{"compound": "wurtzite AlSb", "system": "biaxial ε_∥ = -3%, (0001) plane", "method": "PBEsol", "static dielectric constant κ": 12.7, "measured": "unstrained AlSb (F-43m): static permittivity = 11.6"}
{"compound": "rock-salt ZnO", "space_group": "Fm-3m", "method": "PBEsol", "static dielectric constant κ": 25.6, "measured": "ZnO (P63mc): static permittivity = 8.33"}
{"compound": "SiO2", "space_group": "P3121", "method": "r2SCAN", "static dielectric constant κ": 4.5, "measured": "static permittivity = 4.5 (quartz, approximate)"}
{"compound": "GeSiO4", "space_group": "C2221", "method": "PBEsol", "static dielectric constant κ": 4.8}
{"compound": "BiLiCs2Br6", "space_group": "Fm-3m, cubic", "system": "-0.5% [111] uniaxial strain", "method": "PBEsol", "static dielectric constant κ": 16.2}
{"compound": "3C-AlN", "method": "LDA", "static dielectric constant κ": 8.2, "measured": "AlN (F-43m): static permittivity = 8.07 (film, from the ellipsometric dielectric function)"}
{"compound": "ordered Al0.75In0.25As", "space_group": "P-43m, cubic", "system": "+0.5% [110] uniaxial strain", "method": "PBE", "remark": "doubtful", "static dielectric constant κ": 13.2}
{"compound": "hafnon (HfSiO4)", "method": "PBE", "static dielectric constant κ": 12.5, "measured": "static permittivity = 9.71 (powder, LCR meter at 1 MHz)"}
{"compound": "NaAsF6", "space_group": "Fm-3m, cubic", "method": "PBEsol", "static dielectric constant κ": 3.4}
{"compound": "Al2GaSbAs2", "space_group": "I-4m2, tetragonal", "system": "at p = 2 GPa", "method": "PBE", "remark": "doubtful", "static dielectric constant κ": 14.0}
{"compound": "SnZrBa2O6", "space_group": "P4/mmm, tetragonal", "method": "PBEsol", "static dielectric constant κ": 34.1}
{"compound": "LuF3", "space_group": "P-3m1", "method": "PBEsol", "static dielectric constant κ": 10.0, "measured": "LuF3 (Pnma): static permittivity = 16.11 (along c, 295 K, polarized infrared reflectance)"}
{"compound": "GeCS4", "space_group": "I-4, tetragonal", "method": "PBEsol", "static dielectric constant κ": 9.4}
{"compound": "NbLaBa2O6", "space_group": "C2/m, monoclinic", "method": "PBEsol", "static dielectric constant κ": 48.7, "measured": "static permittivity = 45 (Hakki-Coleman resonator)"}
{"compound": "MgZnO2", "space_group": "P4/mmm", "method": "LDA", "static dielectric constant κ": 15.0}
{"compound": "TiMgO3", "space_group": "P4mm, tetragonal", "method": "PBEsol", "static dielectric constant κ": 14.5, "measured": "TiMgO3 (R-3): static permittivity = 17.5 (298 K)"}